Crystal & Symmetry & System & Functional & Remark & Calculated band gap [eV] & measured \\
\hline
Ge5S2Se2Te & Cm & (010) surface, 3.9 Å film & HSE06 hybrid DFT & - & 1.48 & - \\
La4YGa5 & P4/mmm, #123 & - & SOGGA & - & 0.00 & - \\
Hf5ZrO6 & P-6 & - & SCAN & - & 0.00 & - \\
Ti2Pt (100) & I4/mmm, #139 & 7.8 Å thick film & r2SCAN meta-GGA & - & 0.00 & - \\
ScFe4P2 (001) & P42/mnm, #136 & 7.0 Å thick film & HSE06 hybrid DFT & - & 0.00 & - \\
LaY3Si4 & Cm, #8 & - & optB88-vdW & - & 0.00 & - \\
Sr2IrPtSn4 & Amm2, #38 & - & BLYP & - & 0.00 & - \\
Cs2K2HgSb2 (11-20) & R-3m, #166 & 12.2 Å thick film & HSE06 hybrid DFT & - & 1.10 & - \\
HfPtPb & - & (110) film, about 11 Å thick, with Sn for the outermost Pb & HSE06 hybrid DFT & - & 0.00 & - \\
Y2STe2 & R3m, #160 & - & HSE06+D3(BJ) & - & 1.96 & - \\
InGaSb2 (010) & Pmn21, #31 & 18.0 Å thick film & HSE06 hybrid DFT & - & 0.83 & bulk Ga0.5In0.5Sb (alloy, F-43m): band gap = 0.43 eV \\
CeRuSi3 & I4mm & (100) surface, 6.2 Å film & r2SCAN meta-GGA & - & 0.00 & bulk CeRuSi3 (I4mm): band gap = 0 eV (a metal, no gap) \\
NaAgTe2O7 & Imma & - & N12 & - & 0.00 & - \\
Sr2ZnNAs & P21/m & (100) surface, 13.0 Å film & HSE12s & - & 1.03 & - \\
Mg3Ag3Zn2 & Immm & (100) surface, 6.7 Å film & HSEsol & - & 0.00 & - \\
scheelite-type LuVO4 & - & - & HSE06 hybrid DFT & - & 4.13 & LuVO4 (I41/amd): band gap = 3.8 eV (single crystal) \\
Co2PdNi2 (110) & I4/mmm, #139 & 7.2 Å thick film & r2SCAN meta-GGA & - & 0.00 & - \\
Ag6Al & - & (101)-oriented film, ~9 Å slab cut parallel to {771} of the cubic parent structure, with Cu occupying the outermost Ag sites & r2SCAN meta-GGA & - & 0.00 & - \\
PdF3 & P321, #150 & - & vdW-DF-cx & doubtful: it relaxed to a cell whose proportions differ from the given one's by over 8% & 0.00 & - \\
In4AlP4Sb & I-4m2 & (100) surface, 8.4 Å film & HSEsol+SOC & - & 1.12 & - \\
ScZrTiNbC4 & Imma & - & HSE06 hybrid DFT & - & 0.00 & - \\
Sr4ZnIn & - & (110) film, about 8 Å thick, with Al for the outermost In & r2SCAN meta-GGA & - & 0.00 & - \\
Ni5Sn & Cmmm & (100) surface, 5.5 Å film & BEEF-vdW & - & 0.00 & - \\
Nb3S2 & I4/mmm, #139 & - & vdW-DF-C09 & - & 0.00 & - \\